1. Ca2SrP2O8 (R-3m): PBEsol+D3(BJ) V/N 11.3 Å³ per atom
2. CuInSe₂ (R3m), under biaxial strain of -2.25% in the (101̄0) plane: PBE V/N 24.8 Å³ per atom; vs observed: unstrained CuInSe2 (I-42d): volume 24.24 Å³/atom (diffraction)
3. TiSi (Cmmm): LDA V/N 13.8 Å³ per atom
4. Ce₃Ga (Pm3̄m): MACE-MPA-0 (machine-learned potential) V/N 25.4 Å³ per atom
5. Pd (Fd3̄m): PBE V/N 16.2 Å³ per atom; vs observed: Pd (Fm-3m): volume 14.75 Å³/atom (diffraction)
6. BaCaW₂O₈ (I4̄): PET-OMat-S (machine-learned potential) V/N 15.7 Å³ per atom
7. FeNbO₂Se₂ (Cmmm): PBEsol (remark: not the ground state) V/N 15.6 Å³ per atom
8. CoAl2O4 (Fd-3m), -1.2% uniaxial strain along [110]: rigid-ion Morse (force field) V/N 9.3 Å³ per atom
9. Sc₄In₃N₇ (R3̄m), R3̄m ordering, 29% unlike pairs: PBEsol V/N 11.9 Å³ per atom
10. Hf₂TaNbN₄ (P6̄m2), P6̄m2 ordering, 20% unlike pairs: PBEsol V/N 10.9 Å³ per atom
11. Hg₃S₂Se (Imm2): PET-OMat-S (machine-learned potential) V/N 28.2 Å³ per atom
12. LaMn₂Ge₂ (I4/mmm), under biaxial strain of -3% in the (001) plane: PBE V/N 17.9 Å³ per atom
13. ordered Hf₀.₁₂₅Zr₀.₈₇₅N (I4/mmm), +1% strain applied along the [100] axis: PBE V/N 12.2 Å³ per atom
14. CdAs₂O₆ (P3̄1m), under biaxial strain of -1.5% in the (0001) plane: PET-MAD-S 1.6+D3(BJ) (machine-learned potential) V/N 10.8 Å³ per atom; vs observed: unstrained CdAs2O6 (P-31m): volume 10.91 Å³/atom (293 K, diffraction)
15. InMnO₃ (P6₃/mmc), under biaxial strain of -1.6% in the (0001) plane: PBE+U (remark: not the ground state) V/N 12.0 Å³ per atom
16. GeBi2S2Te2 (I-4m2), at 2 GPa: PET-MAD-S 1.6 (machine-learned potential) V/N 27.2 Å³ per atom
17. Ga₂AlNAs₂ (Cm): vdW-DF-cx V/N 18.8 Å³ per atom
18. zinc-blende ScN (F-43m): PBEsol V/N 14.2 Å³ per atom; vs observed: ScN (Fm-3m): volume 11.46 Å³/atom (diffraction)
19. CoAg₂Cu (P2/m), under biaxial strain of -1.6% in the (010) plane: MACE-MPA-0 (machine-learned potential) V/N 14.7 Å³ per atom
20. Mn₃NiN (Pm3̄m), +1.5% strain applied along the [001] axis: PBEsol V/N 10.5 Å³ per atom; vs observed: unstrained Mn3NiN (Pm-3m): volume 11.74 Å³/atom (diffraction)
21. MoIrSiGe (Pmm2), under 3 GPa: PBE V/N 14.1 Å³ per atom
22. HfTi3Si3Ge (Pm), +0.8% biaxial strain in the (010) plane: PBEsol V/N 15.6 Å³ per atom
23. CsLaBi₂O₇ (P4/mmm): PBE V/N 18.3 Å³ per atom
24. PtCo₃GeSi₃ (Pm): PET-OMat-S (machine-learned potential) V/N 13.1 Å³ per atom
25. ordered Hg₀.₅Zn₀.₅Se (P3m1), P3m1 ordering, 38% unlike pairs: Stillinger-Weber (force field) V/N 25.3 Å³ per atom
26. RhIrO₄ (Cmmm): PET-MAD-S 1.6 (machine-learned potential) V/N 10.5 Å³ per atom
27. Hf₃S₄Se₂ (P3̄m1): optB88-vdW V/N 23.3 Å³ per atom
28. NaLiSn₄As₄ (P2/m), under biaxial strain of +1.6% in the (001) plane: PBE V/N 26.0 Å³ per atom
29. CuAlNF (P3m1): BLYP V/N 12.5 Å³ per atom
30. CuAl3 (Pm-3m): PBEsol V/N 14.7 Å³ per atom
31. Ba₂ZrTiSe₆ (Pmm2), under 6 GPa: PBE V/N 25.5 Å³ per atom
32. Sb₄Al₂N₃As₃ (P3m1): PBEsol V/N 20.7 Å³ per atom